DFT (LDA) predicts that a free-standing 2D crystal of 4H-tin(IV) sulfide [P6_3mc] (1 layer) has a calculated VBM–CBM gap of 1.41 eV. Experiment gives bulk SnS2 (4-layer polytype, P63mc) a band gap of 2.22 eV (optical absorption).